DFT results

| Crystal | Space group | Case | measured | Method | Remark | Result |
|---|---|---|---|---|---|---|
| tetragonal Sc5Ag4Si | P4/mmm | - | - | PET-OMat-S (machine-learned potential) | - | mean atomic volume 19.8 Å3/atom |
| tetragonal GdSn3 | P4/mmm | under uniaxial strain of -0.5% in the [110] direction | - | DFT-HSE06 | - | density of states within about 0.4 eV of the Fermi energy 0.408 states/eV per atom; maximum site-projected spin moment 7.192 Bohr magnetons |
| cubic MgZrRhIn | F-43m | - | - | DFT (LDA) | - | enthalpy of formation -0.53 eV atom⁻¹ |
| YbCl2 | P-3m1 | - | - | rVV10 | doubtful: two programs disagree under rVV10 | mh* (harmonic average over directions) 8.036 m₀ |
| monoclinic ordered CdAl1.5Ga0.5Te4 | C2 | - | - | PET-OMAD-S (machine-learned potential) | without LO-TO splitting | ω_max(Γ) 335 cm⁻¹ |
| MnVRh2 | P4/mmm | - | - | DFT-PBEsol | not the ground state | mean atomic volume 13.1 Å3/atom |
| trigonal CsInMo2O8 | P-3m1 | under uniaxial strain of -1.2% in the [11-20] direction | - | DFT-PBEsol | - | strain energy 0.584 meV per atom; axial stress under uniaxial loading (tensile positive) -0.665 GPa |
| ilmenite-type ZnGeO3 | R-3 | under +4.5% shear between [1-100] and [0001] | - | DFT-HSE06 | doubtful | mh* (harmonic average over directions) 2.704 m₀ |
| tetragonal Hg2GeSe4 | I-42m | - | Hg2GeSe4 (I-4): volume = 25.93 Å³/atom (diffraction) | PET-OMAD-S (machine-learned potential) | - | mean atomic volume 27.7 Å3/atom |
| hexagonal ordered W0.25Mo0.75Se2 | P-6m2 | biaxially strained by -3% in the (0001) plane | - | DFT-r2SCAN | - | calculated Eg 1.06 eV |
| cubic Sr2UMgO6 | Fm-3m | - | - | PBEsol+U | - | minimum optical phonon frequency ω_min at the Γ point (imaginary modes negative) -179.7 cm⁻¹ |
| B2 HfRu | Pm-3m | - | - | DFT-r2SCAN | without LO-TO splitting | ω_max(Γ) 171 cm⁻¹ |
| TiPdGe | P-62m | +2% uniaxial strain along [1-100] | - | DFT-r2SCAN | - | mean transverse normal strain -0.694 % |
| CoInRu4 | Pm | - | - | MACE-MPA-0 (machine-learned potential) | - | incompressibility 218 GPa |
| C10H18Br2N4S2Sn | P-1 | - | - | r²SCAN+D3(BJ) | - | longest Br bond length in the first coordination shell 2.358 Å |
| tetragonal Mo3Co4Ni5 | P4/mmm | using the Fe3Co4Ni5 cell parameters | - | DFT (LDA) | - | calculated Eg 0.00 eV |